When AuRhF6 in C2/m is calculated with r²SCAN+rVV10, the gap slope with pressure is 7.4 meV/GPa, the computed gap slope with log volume is -0.33 eV, the computed least direct gap slope with log volume is -0.68 eV and the hydrostatic bulk modulus is 45.1 GPa.
We ran r²SCAN on Bi₁₄O₂₀(SeO₄) in P1 and found that its gap slope with pressure is -54.8 meV/GPa, its computed gap slope with log volume is 2.72 eV, its computed least direct gap slope with log volume is 2.72 eV and its hydrostatic bulk modulus is 49.6 GPa.
When Zn2TiO4 in Fd-3m is calculated with r²SCAN, the gap slope with pressure is 9.2 meV/GPa, the computed gap slope with log volume is -1.70 eV, the computed least direct gap slope with log volume is -0.97 eV and the hydrostatic bulk modulus is 185 GPa. Experiment gives Zn2TiO4 (alloy, Fd-3m) a bulk modulus of 162 GPa (synchrotron XRD in a diamond-anvil cell).
We ran r²SCAN on Y2Cu2O5 in C2/m and found that its gap slope with pressure is -1.8 meV/GPa, its computed gap slope with log volume is 0.24 eV, its computed least direct gap slope with log volume is -0.25 eV, its log moment slope with log volume is 0.08 and its hydrostatic bulk modulus is 134 GPa.
We ran r²SCAN+rVV10 on ordered La₂Se₀.₅S₂.₅ in Immm and found that its gap slope with pressure is -24.6 meV/GPa, its computed gap slope with log volume is 1.62 eV, its computed least direct gap slope with log volume is 1.60 eV and its hydrostatic bulk modulus is 65.8 GPa.
We ran r²SCAN+rVV10 on Ba₃P₂Se₈ in P-3m1 and found that its gap slope with pressure is -69.1 meV/GPa, its computed gap slope with log volume is 2.43 eV, its computed least direct gap slope with log volume is 2.41 eV and its hydrostatic bulk modulus is 35.2 GPa.
When BaLaSb₂Se₆ in P2₁/c is calculated with r²SCAN+rVV10, the gap slope with pressure is -142 meV/GPa, the computed gap slope with log volume is 4.98 eV, the computed least direct gap slope with log volume is 5.80 eV and the hydrostatic bulk modulus is 35.2 GPa.
When ordered Ba₀.₁₂₅Sr₀.₈₇₅TiO₃ in Pm-3m is calculated with r²SCAN, the gap slope with pressure is 12.2 meV/GPa, the computed gap slope with log volume is -2.29 eV and the hydrostatic bulk modulus is 188 GPa.
When La2P3N7 in C2/c is calculated with r²SCAN, the gap slope with pressure is 7.1 meV/GPa, the computed gap slope with log volume is -1.16 eV and the hydrostatic bulk modulus is 165 GPa.
We ran r²SCAN+U on the bismuth magnesium cobalt oxide BiMgCo₃O₈ in R-3m and found that its gap slope with pressure is 32.6 meV/GPa, its computed gap slope with log volume is -4.19 eV, its computed least direct gap slope with log volume is -5.70 eV and its hydrostatic bulk modulus is 129 GPa.
We ran r²SCAN+rVV10 on C4H2CoN2O5S in P21 and found that its gap slope with pressure is -30.9 meV/GPa, its computed gap slope with log volume is 0.93 eV, its computed least direct gap slope with log volume is 0.82 eV, its log moment slope with log volume is -0.03 and its hydrostatic bulk modulus is 30.2 GPa.
We ran r²SCAN on the cadmium beryllium oxide CdBeO₂ in I-42d and found that its gap slope with pressure is 21.7 meV/GPa, its computed gap slope with log volume is -3.16 eV, its computed least direct gap slope with log volume is -2.58 eV and its hydrostatic bulk modulus is 145 GPa.
When the calcium magnesium sulfide Ca₅MgS₆ in C2/m is calculated with r²SCAN, the gap slope with pressure is -37.5 meV/GPa, the computed gap slope with log volume is 2.38 eV, the computed least direct gap slope with log volume is 1.48 eV and the hydrostatic bulk modulus is 63.5 GPa.
We ran r²SCAN+rVV10 on C₁₈H₁₂CoN₂S₂ in P2₁/c and found that its gap slope with pressure is -77.2 meV/GPa, its computed gap slope with log volume is 1.27 eV, its computed least direct gap slope with log volume is 1.17 eV, its log moment slope with log volume is 0.06 and its hydrostatic bulk modulus is 16.4 GPa.
We ran r²SCAN on CaHf(BO₃)₂ in R-3 and found that its gap slope with pressure is 14.1 meV/GPa, its computed gap slope with log volume is -1.67 eV, its computed least direct gap slope with log volume is -1.67 eV and its hydrostatic bulk modulus is 118 GPa.
When Ca2ThSi8O20 in I422 is calculated with r²SCAN, the gap slope with pressure is 24.5 meV/GPa, the computed gap slope with log volume is -3.11 eV, the computed least direct gap slope with log volume is -3.23 eV and the hydrostatic bulk modulus is 127 GPa.